Calculations on Ca₃Ag₃PAs₂ (space group P6̄, #174) with DFT (LDA) yield a volume of 19.6 Å³/atom. Calculations on Nb₂Cr₂CN (space group P4mm, #99) (under uniaxial strain of +1.5% in the [100] direction) with DFT-PBEsol yield a volume of 11.2 Å³/atom. Calculations on HfNb₂Mo₃N₆ (space group P6̄m2, #187) (P6̄m2 ordering, 33% unlike pairs) with DFT-PBEsol yield a volume of 10.3 Å³/atom. With PET-MAD-S 1.6 (machine-learned potential), we obtain for IrPd₂NiGe₂ (space group P4̄m2, #115) a volume of 14.5 Å³/atom. Calculations on ordered ZnS₀.₅Se₀.₅ (space group P3m1, #156) (-1.6% biaxial strain parallel to (0001)) with PET-OMat-S (machine-learned potential) yield a volume of 21.4 Å³/atom. Calculations on ScZnInO₄ (space group R3m, #160) with MACE-MPA-0 (machine-learned potential) yield a volume of 13.2 Å³/atom. With DFT-PBEsol, we obtain for ordered HgS₀.₅Se₀.₅ (space group P3m1, #156) (+2% biaxial strain parallel to (0001)) a volume of 27.9 Å³/atom. Calculations on ZrMoIr₂Si₂ (space group Pmc2₁, #26) (pressure: 8 GPa) with CHGNet 0.3.0 (machine-learned potential) yield a volume of 14.7 Å³/atom. Calculations on Cu₃TaSe₃S (space group R3m, #160) with PET-OMAD-S (machine-learned potential) yield a volume of 21.4 Å³/atom. With PET-OMat-S (machine-learned potential), we obtain for ordered Ta₀.₅Nb₀.₅N (space group Pmm2, #25) (pressure: 10 GPa) a volume of 10.7 Å³/atom. With LDA+U, we obtain for ordered Hf₀.₅Ti₀.₅O₂ (space group I4̄m2, #119) (+1% biaxial strain parallel to (001)) a volume of 12.5 Å³/atom. With EAM (force field), we obtain for Ta2Ag (space group P-3m1) (remark: doubtful: it relaxed to a cell whose proportions differ from the given one's by over 8%) a volume of 18.2 Å³/atom. With DFT (LDA), we obtain for InAlSb2 (space group P-4m2) a volume of 31.1 Å³/atom. With DFT-PBE, we obtain for GaAl₂N₃ (space group Cm, #8) (under uniaxial strain of -1.2% in the [100] direction) a volume of 10.9 Å³/atom. Calculations on Ga₂AlBP₄ (space group Pm, #6) with PET-MAD-S 1.6 (machine-learned potential) yield a volume of 18.0 Å³/atom. With LDA+U, we obtain for GeTiO₄ (space group Cmmm, #65) a volume of 9.8 Å³/atom. With PET-OMat-S+D3(BJ) (machine-learned potential), we obtain for In3GaSe3S (space group P3m1) (+3% biaxial strain in the (0001) plane) a volume of 28.5 Å³/atom. With DFT-PBE, we obtain for ScGaAl2N4 (space group Cm) (-4.5% uniaxial strain along [010]) a volume of 11.7 Å³/atom. Calculations on magnesium germanium nitride (space group P3m1, #156) with DFT-r2SCAN yield a volume of 11.9 Å³/atom. With SevenNet-0 (machine-learned potential), we obtain for Cu3Ga (space group Pm-3m) a volume of 12.5 Å³/atom. Calculations on rutile NbO2 (space group P42/mnm) with SevenNet-0 (machine-learned potential) yield a volume of 12.2 Å³/atom. Experimentally, NbO2 (I41/a) has a volume of 11.68 Å³/atom (diffraction). With DFT-PBEsol, we obtain for Pb₄C₃Ge (space group Amm2, #38) a volume of 21.6 Å³/atom. Calculations on CdZnS2 (space group P3m1) (-1.2% uniaxial strain along [1-100]) with Stillinger-Weber (force field) yield a volume of 22.0 Å³/atom. Calculations on TaNb₂Ru₉ (space group P3̄m1, #164) (-1.6% biaxial strain parallel to (101̄0)) with PET-OMat-S (machine-learned potential) yield a volume of 14.5 Å³/atom.